First-principles data

Ta2Ru2SnTe (I-42d), (111) surface; r²SCAN (remark: may be polar); surface energy 2.1 J/m2
La$_3$Dy$_3$Cu$_2$Si$_2$S$_{14}$ (P3); r²SCAN+rVV10; bulk modulus 74 GPa
Ta$_5$CuAu$_3$ (I4mm); r²SCAN; density 16.91 g/cm³; energy above competing phases 54 meV/atom; cohesive energy 6.08 eV/atom; states at Fermi level 0.72 per eV per atom
RbPSeS$_2$ (Immm); r²SCAN+rVV10; net magnetic moment 0.0 μB/atom
ditin trioxide (Sn$_2$O$_3$) (R$\bar{3}$); optB86b-vdW; formation energy -1.6 eV/atom
AgCu2AsS4 (I-42m); HSE06+D3; calculated band gap 1.6 eV
Ti3O5 (C2/m); r²SCAN+U; volume 11 Å³/atom; vs experiment: volume = 10.93 Å³/atom (diffraction)
NbOF3 (Cmcm), (100) surface; r²SCAN+rVV10; semilocal ionisation energy 9.97 eV; semilocal electron affinity 6.92 eV
CaCdBe(SO$_4$)F$_4$ (Pmma); r²SCAN; volume 13 Å³/atom
Sc$_2$TeSe$_2$ (R$\bar{3}$m); r²SCAN+rVV10; shear modulus 22 GPa; Young's modulus 55 GPa
Mg$_3$Zn$_{12}$GeSe$_{16}$ (I$\bar{4}$3m); r²SCANh; calculated band gap 1.6 eV
ZnMnTe2 (R3m); HSE06+D3; net magnetic moment 0.0 μB/atom
Gd$_2$Cr$_3$O$_{12}$ (C2/c); HSE; calculated band gap 3.5 eV
AgInGe$_2$O$_6$ (C2/c); HSE; formation energy -1.5 eV/atom
YCdAsSe (P3m1); r²SCAN; electronic permittivity by r2SCAN 9.11
Sc$_8$B$_8$N$_3$Cl (P3m1); r²SCAN; density 3.88 g/cm³; energy above competing phases 36 meV/atom; states at Fermi level 0.27 per eV per atom
trithorium tetraphosphide (Th$_3$P$_4$) (I$\bar{4}$3d); r²SCAN; net magnetic moment 0.0 μB/atom
PtSb$_2$(PO$_4$)$_2$(P$_2$O$_7$)$_2$ (R$\bar{3}$); r²SCAN+rVV10; density 4.17 g/cm³; energy above competing phases 25 meV/atom; cohesive energy 5.03 eV/atom
zirconium monosilicide (ZrSi) (Fm$\bar{3}$m), (100) surface plane; r²SCAN; work function 4.5 eV
Nb$_9$Rh$_{26}$Pd$_9$ (Cm), (001) surface plane; r²SCAN (remark: on the first side of (001), next to Pd); barrier to splitting gaseous H2O in r2SCAN 0.90 eV; barrier to splitting adsorbed H2O in r2SCAN 1.28 eV; transition-state energy for splitting H2O in r2SCAN 0.9 eV; energy of H2O's fragments side by side in r2SCAN 0.23 eV
SrCaMg$_4$N$_4$ (P2$_1$/m); HSE; formation energy -0.7 eV/atom
Gd$_4$Y$_{12}$O$_{23}$ (P1); r²SCAN; shear modulus 61 GPa; Young's modulus 161 GPa
MgCoGa$_2$ (P2$_1$/c); r²SCAN; bulk modulus 98 GPa
Ca4Ga6O12(O2) (Cmc21), (010) surface; r²SCAN (remark: perhaps lowered by a distortion); surface energy 1.2 J/m2